Ba2OFAt in C2/m, K substituting for Ba (5-fold site), 1 in 12 / r2SCAN+rVV10 / calculated largest eigenvalue gap in the neighborhood of the Fermi level 3.032 eV / calculated highest occupied to lowest unoccupied eigenvalue gap 0.365 eV
strontium pyrotantalate (Sr2Ta2O7) in No. 63 / optB86b-vdW / calculated largest eigenvalue gap in the neighborhood of the Fermi level 3.016 eV / calculated highest occupied to lowest unoccupied eigenvalue gap 3.016 eV; vs observed: band gap 4.6 eV (powder)
ScBiSb2Se6, neutral Va_{Sb} (3-fold site) in a sheet, 20-atom supercell / DFT (LDA) / calculated largest eigenvalue gap in the neighborhood of the Fermi level 0.831 eV / calculated highest occupied to lowest unoccupied eigenvalue gap 0.000 eV
Nb2Rh2InSb in No. 122 / MN12-SX / calculated largest eigenvalue gap in the neighborhood of the Fermi level 1.033 eV / calculated highest occupied to lowest unoccupied eigenvalue gap 1.033 eV
ordered Rb1.5Na0.5BeF4 in No. 164, neutral Na_{i}, 28-atom supercell / DFT-HSE06 / calculated largest eigenvalue gap in the neighborhood of the Fermi level 7.843 eV / calculated highest occupied to lowest unoccupied eigenvalue gap 0.000 eV
cadmium indium oxide (CdIn2O4) in No. 141, Sr_{Cd}, 1 of 4 replaced / B1WC / calculated largest eigenvalue gap in the neighborhood of the Fermi level 2.424 eV / calculated highest occupied to lowest unoccupied eigenvalue gap 2.424 eV
Cd4Hg2Se5Te in No. 8, neutral Va_{Cd} (site 4 of 4), 36-atom supercell / r2SCAN-L / calculated largest eigenvalue gap in the neighborhood of the Fermi level 0.527 eV / calculated highest occupied to lowest unoccupied eigenvalue gap 0.000 eV
Cu2HgSiS2Te2 in No. 5 / DFT-HSE06 / calculated largest eigenvalue gap in the neighborhood of the Fermi level 1.094 eV / calculated highest occupied to lowest unoccupied eigenvalue gap 1.094 eV
Ga2AsSb in Cm / r2SCANh / calculated largest eigenvalue gap in the neighborhood of the Fermi level 0.293 eV / calculated highest occupied to lowest unoccupied eigenvalue gap 0.293 eV; vs observed: GaAs0.5Sb0.5 (alloy, F-43m): band gap 0.81 eV
WN2 in Fd-3m, Mo substituting for W, 1 in 8 / TPSSh / calculated largest eigenvalue gap in the neighborhood of the Fermi level 1.153 eV / calculated highest occupied to lowest unoccupied eigenvalue gap 1.153 eV
RbEuAsS3 in No. 14 / HISS / calculated largest eigenvalue gap in the neighborhood of the Fermi level 2.521 eV / calculated highest occupied to lowest unoccupied eigenvalue gap 2.521 eV / largest local magnetic moment (spin contribution) 6.922 μB; vs observed: band gap 2.0 eV
Pb3Sn2Se2Te3 in No. 160, Cl_{Se} (next to 6 Pb), 25% Cl doping / DFT-HSE06 (remark: doubtful: the k-mesh, or the interpolation on it, may be too coarse) / calculated largest eigenvalue gap in the neighborhood of the Fermi level 0.573 eV